Within HSE06, AlLaMgPd₂(100) (#129) (8.5 Å film) is found to have a calculated energy band gap of 0.00 eV. La₈P₄SSe₂ (#12) was studied in HSE06, where its calculated energy band gap equals 0.00 eV. Within revPBE0, Cd₃SSe₃TeZn₂ (#8) is found to have a calculated energy band gap of 2.03 eV. CaSb(112̄0) (#194) (14.2 Å film) was studied in HSE06, where its calculated energy band gap equals 0.00 eV. Within HSE12, LiNbO3-type LiO₃Re is found to have a calculated energy band gap of 0.00 eV. Within HSE06, the (10-10) surface of Nb2IrCo3 (P63/mmc) (4.1 Å film) is found to have a calculated energy band gap of 0.00 eV. AsGaIn₂P₂(112̄0) (#164) (9.5 Å film) was studied in r²SCAN, where its calculated energy band gap equals 0.00 eV. Within r²SCAN, Ga₂O₄Pb (#227) is found to have a calculated energy band gap of 2.41 eV. Within optB88-vdW, a film, in (110) orientation, of GaMgRu (about 14 Å thick, with Al for the outermost Ga) is found to have a calculated energy band gap of 0.00 eV. AsNa₃PSbSr₃ (#174) was studied in DD-RSH-CAM, where its calculated energy band gap equals 1.49 eV. Cd₅SSe₃Te (#160) was studied in HSE06, where its calculated energy band gap equals 0.80 eV. Within HSE06, ORbTl(110) (#12) (10.6 Å film) is found to have a calculated energy band gap of 2.13 eV. FePd3Ni4 (I4/mmm) was studied in r²SCAN, where its calculated energy band gap equals 0.00 eV. C₄HfSiZr₂(112̄0) (#156) (8.6 Å film) was studied in r²SCAN, where its calculated energy band gap equals 0.87 eV. Within HSE06, CdMgSSe(010) (#8) (6.3 Å film) is found to have a calculated energy band gap of 3.27 eV. The (100) surface of Ca4BiTe2I (I4/mmm) (6.3 Å film) was studied in r²SCAN, where its calculated energy band gap equals 1.85 eV. Within HSE06, Co₆Ga₅Ge (#65) is found to have a calculated energy band gap of 0.00 eV. Within HSE06, Mo₂O₆W(100) (#136) (9.8 Å film) is found to have a calculated energy band gap of 0.00 eV. Mg₃Sr₄(110) (#139) (8.6 Å film) was studied in GGA-PBEsol, where its calculated energy band gap equals 0.00 eV. Within HSE12, a film, in (110) orientation, of Cd₂Sr (about 11 Å thick, with Mg for the outermost Cd) is found to have a calculated energy band gap of 0.00 eV. Within SOGGA, the (100) surface of Sc2Pd2Ag (P4/mbm) (7.3 Å film) is found to have a calculated energy band gap of 0.00 eV. Within HSE06, platinum triiodide (PtI₃) (#150) is found to have a calculated energy band gap of 0.00 eV. CdSnSb2 (I-42d) was studied in HSE06, where its calculated energy band gap equals 0.17 eV. The (110) surface of Ir4Pt5 (I4/mmm) (11.7 Å film) was studied in HSE06, where its calculated energy band gap equals 0.00 eV. Within PBEsol+DMFT, Li2TiTeO6 (R3) is found to have a calculated energy band gap of 4.48 eV. In experiments on Li2TiTeO6 (Pnn2), the band gap is 3.67 eV. A (101̄0)-oriented surface of dinickel silicide (Ni₂Si) (#189) (11.1 Å film) was studied in HSE03, where its calculated energy band gap equals 0.00 eV. Measurements on bulk Ni2Si (Pnma) find a band gap of 0 eV (metallic, no gap). Within HSE06, Ge₂RuW(110) (#225) (4.3 Å film) is found to have a calculated energy band gap of 0.00 eV. Within PBEsol+D3(BJ), Bi₂S₂Te (#166) is found to have a calculated energy band gap of 1.21 eV. Within HSE06, AgAuZr₂(110) (#123) (4.3 Å film) is found to have a calculated energy band gap of 0.00 eV. Within GGA-PBEsol, BaIn₂Te₄(101) (#125) (8.1 Å film) is found to have a calculated energy band gap of 1.02 eV. Within HISS, fluorite calcium fluoride(311) (9.8 Å film) is found to have a calculated energy band gap of 8.69 eV. Measurements on bulk CaF2 (Fm-3m) find a band gap of 12.6 eV. Within GGA-PBEsol, Hf₃Pd₂Zr(110) (#99) (6.9 Å film) is found to have a calculated energy band gap of 0.00 eV.